ScTiTa2C3N (P4/nmm) by r2SCAN -> density ρ 9.57 g/cm³, decomposition energy (negative if stable) 45 meV/atom, cohesive energy Ec 7.67 eV atom⁻¹, N(EF) 0.22 per eV per atom
Ga4 S1 Se3 (P6₃mc, no. 186) by r2SCAN+rVV10 -> magnetization M 0.00 μ_B/atom
Hg₂Nb₂O₇ pyrochlore by r2SCAN+rVV10 -> mean atomic volume 13.0 A^3/atom
Na2 Nb3 O6 (P6₃/mcm, no. 193) by r2SCAN -> elastic shear modulus 82 GPa, E 203 GPa
Co5 Ir13 Mn2 (R3m, no. 160) by r2SCAN -> elastic shear modulus 163 GPa, E 412 GPa
Al1 Cu4 Zn1(001) slab (Amm2, no. 38) by r2SCAN -> E_surf 1.29 J m⁻²
Ta2 Te3 (P6₃/mmc, no. 194), elements: metals by r2SCAN+rVV10 -> energy cost of the most favourable interchange of two atoms of different species 3.26 eV
C1 Ta1 Ti1 (P1̄, no. 2) by PBEsol -> computed band-gap energy 0.00 eV
Ga9 K7 S16 (P1, no. 1) by HSE06 -> computed smallest direct gap 3.62 eV, computed fundamental gap including spin–orbit effects 3.46 eV
N36 Rb1 Si18 V3 W6 (P6̄m2, no. 187) by r2SCAN -> bulk modulus B 78 GPa
PbAu2O4 (I41/a), (211) surface by r2SCAN -> E_surf 0.90 J m⁻²
Ga3 Tb1 (Pm3̄m, no. 221) by r2SCAN (remark: 4f moments left out) -> magnetization M 0.00 μ_B/atom
Cd3 Ga1 Mg5 Se9 (P1, no. 1) by HSEsol -> mean atomic volume 26.6 A^3/atom
Be5 F20 Hg2 Mg3 (Fddd, no. 70) by r2SCAN -> ΔEf -3.17 eV atom⁻¹
Li4MgAs2 (R-3m) by HSE06+D3 -> ΔEf -0.85 eV atom⁻¹
Ag2 Al1 B1 Se4 (I4̄, no. 82) by HSE06 -> magnetization M 0.00 μ_B/atom
N5 Ta4 Ti1(011̄2) slab (R3̄m, no. 166) by r2SCAN -> work function φ 4.85 eV
C1 I2 Sc2 (P3̄m1, no. 164) by r2SCAN+D4 -> magnetization M 0.00 μ_B/atom
Cs11LiPd6I12Cl24 (P1) by HSEsol -> density ρ 4.27 g/cm³, decomposition energy (negative if stable) 18 meV/atom
F1 N1 O1 Sr3 (Imm2, no. 44) by HSE06 -> computed band-gap energy 2.50 eV
La1 O9 Sb1 W2 (C2/c, no. 15) by HSE06 -> computed band-gap energy 4.90 eV
Re1 Si12 W5 (P2/m, no. 10) by r2SCAN -> magnetization M 0.00 μ_B/atom
Ga2 Ge1 Mg1 P4 (I4̄, no. 82) by r2SCAN+rVV10 -> ΔEf -0.42 eV atom⁻¹
orthorhombic CuTe by vdW-DF3-opt2 -> mean atomic volume 22.5 A^3/atom; vs measured: volume = 21.37 Å³/atom (diffraction)
Ag1 Ca2 N1 (Cmcm, no. 63) by PBEsol -> ΔEf -0.66 eV atom⁻¹
Ba2NiNbO6 (P63/mmc) by r2SCAN+U -> mean atomic volume 13.3 A^3/atom
LiIn2S3Cl (P4332) by r2SCAN -> electronic part of the relative permittivity at the r²SCAN level 4.85
Cd4 Nb2 O9 (P3̄c1, no. 165) by HSE06 -> computed smallest direct gap 3.87 eV, computed fundamental gap including spin–orbit effects 3.86 eV
As1 Li2 Pt3 (R3̄m, no. 166) by r2SCAN -> elastic shear modulus 54 GPa, E 142 GPa
Ir4 La1 Nb4 O24 Sr7 (P1, no. 1) by r2SCAN -> ΔEf -2.62 eV atom⁻¹
Mn4 Os1 Pd27(110) slab (Pm3̄m, no. 221) by r2SCAN -> E_surf 1.81 J m⁻²
Ba1 Ge1 Ru2 Sc2 Ti1 (P4/nmm, no. 129) by r2SCAN -> ΔEf -0.71 eV atom⁻¹